With PET-MAD-S 1.6 (machine-learned potential), we obtain for NbTiSi$_{2}$ [Pmmm, #47] a lowest optical phonon frequency at Γ (imaginary shown as negative) of -113.3 cm⁻¹.

With DFT (PBEsol), we obtain for In2Al2P3As [Pm] a volume of 23.4 Å3/atom.

Calculations on GeSiO4 [P-421m] (+0.5% uniaxial strain along [001]) with rigid-ion Morse (force field) yield an E(ε) − E(0) of 0.292 meV atom⁻¹ and a uniaxial stress (tension positive) of 2.153 GPa.

With hybrid DFT (HSE06), we obtain for FeBaO$_{3}$ [Pm-3m, #221] ((001)-layered antiferromagnetic order) a computed energy band gap of 0.00 eV.

With RPBE, we obtain for HfSnS2Se2 [P2/m] (+1% biaxial strain in the (100) plane) (remark: doubtful: it includes the strain energy of another functional's geometry) an E(ε) − E(0) of -3.785 meV atom⁻¹.

Calculations on an atomically thin sheet of SnAsSe with revPBE (remark: doubtful: it includes the strain energy of another functional's geometry) yield a formation energy from the elements of -0.22 eV per atom.

With RPBE, we obtain for InRu$_{6}$La$_{2}$Si$_{3}$ [Pmm2, #25] (remark: doubtful: it includes the strain energy of another functional's geometry) a formation energy from the elements of -0.40 eV per atom.

With DFT (PBE), we obtain for Sn$_{2}$Mg$_{2}$STe$_{3}$ [Pmmm, #47] (+1.5% equibiaxial strain in (001)) a computed energy band gap of 0.00 eV.

Calculations on HgCd$_{2}$STe$_{2}$ [Imm2, #44] with DFT (r2SCAN) yield a lattice constant a of 4.509 Å, a unit cell dimension b of 4.511 Å, a unit-cell parameter c of 18.83 Å, a calculated density of 6.179 g/cc, an average nearest-neighbor distance of 2.712 Å and a shortest Te nearest-neighbour distance of 2.814 Å.

With DFT (PBE), we obtain for Ba$_{2}$SbI [P4/mmm, #123] a calculated density of 4.810 g/cc, an average nearest-neighbor distance of 3.508 Å, a lattice constant a of 5.075 Å, a unit-cell parameter c of 7.015 Å and a mean bond length between the Ba site and its 6 nearest neighbours of 3.562 Å.

With PBEsol+D3(BJ), we obtain for Te-I ((0001) biaxial strain, ε$_{∥}$ = +2%, ε$_{⊥}$ = 0) (remark: without LO-TO splitting) a highest phonon wavenumber at q = 0 (without LO–TO splitting) of 123 cm⁻¹. Measurements on unstrained Te (P3221) find a highest zone-centre phonon of 141 cm⁻¹ (Raman at room temperature).

With WC, we obtain for NbBiPb$_{2}$O$_{6}$ [P4/mmm, #123] (remark: doubtful: it includes the strain energy of another functional's geometry) a formation energy from the elements of -1.48 eV per atom.

Calculations on BiInAu$_{4}$ [P-6m2, #187] with WC yield a DOS within ~0.2 eV of E$_{F}$ of 0.388 states/eV per atom.

With HSEsol, we obtain for ScCuSbCl [R3m, #160] a computed energy band gap of 0.00 eV.

With DFT (r2SCAN), we obtain for HfGeSi2O8 [I-4m2] a volume of 10.1 Å3/atom.

Calculations on ZrHf$_{3}$CN$_{3}$ [R3m, #160] (-1% [0001] uniaxial strain) with DFT (LDA) yield a DOS within ~0.2 eV of E$_{F}$ of 0.273 states/eV per atom, an E(ε) − E(0) of 1.343 meV atom⁻¹ and a uniaxial stress (tension positive) of -3.833 GPa.

Calculations on Mg2GeSiN4 [Pc] (+0.75% uniaxial strain along [001]) with DFT (PBE) yield a maximum first-shell bond length around germanium of 1.883 Å and an avg. transverse strain ε$_{T}$ of -0.194 %.

Calculations on HfWSi$_{2}$O$_{8}$ [Imm2, #44] with DFT (r2SCAN) yield an electron effective mass m* of 1.89 mₑ.

Calculations on SbTaSe$_{4}$ [P-6m2, #187] (-2% equibiaxial strain in (0001)) with rev-vdW-DF2 yield a volume of 24.0 Å3/atom.

With r2SCAN+rVV10, we obtain for AgAuB2C2 [P-3m1, #164] a DOS within ~0.2 eV of E$_{F}$ of 0.209 states/eV per atom.

With DFT (PBEsol), we obtain for Li2NiHfS4 [P2/m] a lowest optical phonon frequency at Γ (imaginary shown as negative) of -100.9 cm⁻¹.

With DFT (LDA), we obtain for NiCu$_{5}$Ti$_{4}$ [P4/mmm, #123] (fixed Ti$_{4}$Co$_{5}$Ni cell) (remark: doubtful) a DOS within ~0.2 eV of E$_{F}$ of 1.409 states/eV per atom and a maximum local spin moment of 0.001 Bohr magnetons.

With DFT (r2SCAN), we obtain for W$_{2}$TaN$_{3}$ [P-6m2, #187] (+2% [0001] uniaxial strain) a DOS within ~0.4 eV of E$_{F}$ of 0.378 states/eV per atom.

With RPBE, we obtain for C15 V$_{2}$Ta a volume of 15.5 Å3/atom. Measurements on it find a volume of 15.29 Å³/atom (diffraction).